At the Boltzmann equation in PET-MAD, on a structure that the potential relaxed and DFT didn't level, ZnMg₂As₂ in I4₁/acd, #142 (temperature: 300) shows a mean lattice thermal conductivity at 300 K by the Boltzmann equation in a learned potential of 0.97 W/(m K), a lattice thermal conductivity in its best direction at 300 K by the Boltzmann equation in a learned potential of 1.11 W/(m K), a lattice thermal conductivity in its worst direction at 300 K by the Boltzmann equation in a learned potential of 0.71 W/(m K), a ratio of the best direction's lattice thermal conductivity to the worst's at 300 K by the Boltzmann equation in a learned potential of 1.57, a mean lattice thermal conductivity with one isotope of each element at 300 K by the Boltzmann equation in a learned potential of 0.98 W/(m K) and a mean width of the phonons, as a share of their frequency, at 300 K by the Boltzmann equation in a learned potential of 3.35 %. According to HSE06, Mo₉In₂Cu₂Se₁₁ in C2/c, #15 has a volume of 21.0 Å³ per atom. At the r2SCAN+rVV10 level, tetragonal InTlSe₂ in I4/mcm, #140 shows a shear modulus of 16 GPa and a Young's modulus of 42 GPa. According to G0W0 from r2SCAN, AlSi₃C₃N in R3m, #160 (start: r²SCAN) has a least direct gap by G0W0 from r2SCAN of 3.77 eV and an excess of the least direct gap over the band gap by G0W0 from r2SCAN of 1.11 eV. According to r²SCAN, Ti₃SiC₂ MAX phase has a volume of 12.0 Å³ per atom. Experimentally, Ti3SiC2 (P63/mmc) has a volume of 11.89 Å³/atom (diffraction). According to r2SCANh, Ti₁₂La₁₄O₄₅ in P1, #1 has a magnetic moment of 0.00 μB per atom. According to r2SCAN, quasi-harmonic to first order, M-fergusonite NbSmO₄ has a mean linear thermal expansion at 300 K by r2SCAN of 12.2 10⁻⁶/K, a mean Grüneisen parameter at 300 K by r2SCAN of 1.89, a thermal pressure coefficient at 300 K by r2SCAN of 4.62 MPa/K, a thermal expansion along a at 300 K by r2SCAN of 27.3 10⁻⁶/K, a thermal expansion along b at 300 K by r2SCAN of 15.6 10⁻⁶/K and a thermal expansion along c at 300 K by r2SCAN of -10.6 10⁻⁶/K. At the r²SCAN level, ZnSiO₃ in R3c, #161 shows a shear modulus of 155 GPa and a Young's modulus of 389 GPa. At the r²SCAN level, Au₆Pt₂Pd₁₉O₃₀ in Immm, #71 shows an energy above competing phases of 28 meV/atom and a states at Fermi level of 0.14 per eV per atom. At the r²SCAN level, Sc₄BC₄ in I4/mmm, #139 (spin-orbit: if heavy) shows a logarithmic mean energy of the phonons that couple of 40.4 meV and a product of λ and the phonons' mean square energy in r2SCAN, with any correction for spin-orbit coupling of 650 meV². At the Boltzmann equation in PET-OMat, on a structure that the potential relaxed and DFT didn't level, WTa₂EuS₆ in Amm2, #38 (temperature: 300) shows a mean lattice thermal conductivity at 300 K by the Boltzmann equation in a learned potential of 6.17 W/(m K), a lattice thermal conductivity in its best direction at 300 K by the Boltzmann equation in a learned potential of 9.12 W/(m K), a lattice thermal conductivity in its worst direction at 300 K by the Boltzmann equation in a learned potential of 1.90 W/(m K), a ratio of the best direction's lattice thermal conductivity to the worst's at 300 K by the Boltzmann equation in a learned potential of 4.79, a mean lattice thermal conductivity with one isotope of each element at 300 K by the Boltzmann equation in a learned potential of 6.28 W/(m K) and a mean width of the phonons, as a share of their frequency, at 300 K by the Boltzmann equation in a learned potential of 0.61 %. According to r2SCAN+rVV10, TaNa₂N₂ in R-3m, #166 has a formation energy of -0.86 eV per atom. According to linear response in PBEsol, Nb₃As₂Te₂ in P-3m1, #164 has an electron-phonon coupling λ of 0.65. At the Boltzmann equation in r2SCAN+U level, WBO₃ in C2/c, #15 (remark: without scattering by spins) shows a ratio of the best direction's lattice thermal conductivity to the worst's at 300 K by the Boltzmann equation in r2SCAN+U of 1.24, a lattice thermal conductivity in its worst direction at 300 K by the Boltzmann equation in r2SCAN+U of 26.53 W/(m K), a mean lattice thermal conductivity at 300 K by the Boltzmann equation in r2SCAN+U of 29.11 W/(m K) and a mean lattice thermal conductivity in r2SCAN+U at 300 K in grains of 20 nm of 5.5 W/(m K). At the r2SCAN+rVV10 level, GaHg₂CuTe₄ in Pmn2₁, #31 shows a bulk modulus of 49 GPa. At the r2SCAN+rVV10 level, the (10-11) face of GaInPtCa₂As₃ in P3m1, #156 shows a surface energy of 0.88 J/m².